Simulation summary

evGW@r2SCAN gives SiBr₃ in R3̄, No. 148 (at 1 GPa) a calculated band gap of 7.32 eV.
r2SCAN+SOC gives Rb₂AuI in Cmcm, No. 63 a calculated band gap of 0.54 eV.
r2SCAN+SOC gives LiRuP2O6 in R3 a calculated band gap of 0.21 eV.
optB88-vdW gives Mg₃Sc₃Pt₂ in P6̄2m, No. 189 a calculated band gap of 0.00 eV.
HISS+SOC predicts that TaMoN in P4/nmm, No. 129 has a calculated band gap of 0.00 eV.
r2SCAN+rVV10 predicts that Pd4Sn in Cmmm has a calculated band gap of 0.00 eV.
HSE06 predicts that In3AlP4 in I-42m has a calculated band gap of 1.99 eV. When In3AlP4 (alloy, P63mc) is measured, the band gap is 2.05 eV (nanostructure, 300 K, cathodoluminescence).
r2SCANh predicts that MgZn₅S₃Se₃ in P3m1, No. 156 (using the CdZn₅S₃Se₃ cell parameters) has a calculated band gap of 2.60 eV.
CAM-B3LYP gives wurtzite BP in P6₃mc, No. 186 (uniaxially strained by +0.8% along [0001]) a calculated band gap of 4.71 eV. In experiments on unstrained BP (adamantine, F-43m), the band gap is 2.0 eV (300 K).
HSE06 predicts that VTaNbC₃ in Imm2, No. 44 has a calculated band gap of 0.00 eV.
SCAN gives Al₅PBi₂Sb₂ in R3m, No. 160 (biaxially strained by +1.6% in the (0001) plane, cell otherwise fixed) (remark: doubtful: the gap is so narrow that the bands may be crossed or inverted) a calculated band gap of 0.03 eV.
HSE06 predicts that PdNiSi₂ in Pmm2, No. 25 has a calculated band gap of 0.00 eV.
HSE06 gives AgHgSbO₄ in I4̄, No. 82 (remark: doubtful) a calculated band gap of 0.23 eV.
HSE06 predicts that RbCsPtF₆ in P312, No. 149 has a calculated band gap of 4.99 eV.
HSE12s gives Cd₃Zn₃S₂Se₄ in Cm, No. 8 a calculated band gap of 2.18 eV.
LDA predicts that chalcostibite CuSbS2 in Pnma (+1% uniaxial strain along [001], other dimensions held) has a calculated band gap of 0.69 eV. When unstrained CuSbS2 (Pnma) is measured, the band gap is 1.5 eV.
DD-PBE0 predicts that Fr₂K₃I₂Br₃ in C2/m, No. 12 has a calculated band gap of 6.35 eV.
rev-vdW-DF2 gives In₄Ga₃AlSb₈ in P4̄m2, No. 115 a calculated band gap of 0.00 eV.
rMS-RPBEl gives SnSiC in Imm2, No. 44 a calculated band gap of 0.00 eV.
DD-RSH-CAM predicts that Y₄Te₃Se₄ in C2/m, No. 12 has a calculated band gap of 2.26 eV.
HSE06 gives CoRu3Sn8 in P422 a calculated band gap of 0.00 eV.
PBEsol+DMFT gives Cd₂MnI₆ in P3̄1m, No. 162 (using the Ca₂MnI₆ cell parameters) a calculated band gap of 2.56 eV.
r2SCAN0 gives MgGa₂Se₄ in Fd3̄m, No. 227 a calculated band gap of 2.44 eV. Measurements on MgGa2Se4 (defect chalcopyrite-like, tetragonal, I-4) find a band gap of 2.96 eV (powder, 300 K, UV-Vis-NIR diffuse reflectance).
HISS predicts that MoAl₅ in R3̄c, No. 167 has a calculated band gap of 0.00 eV.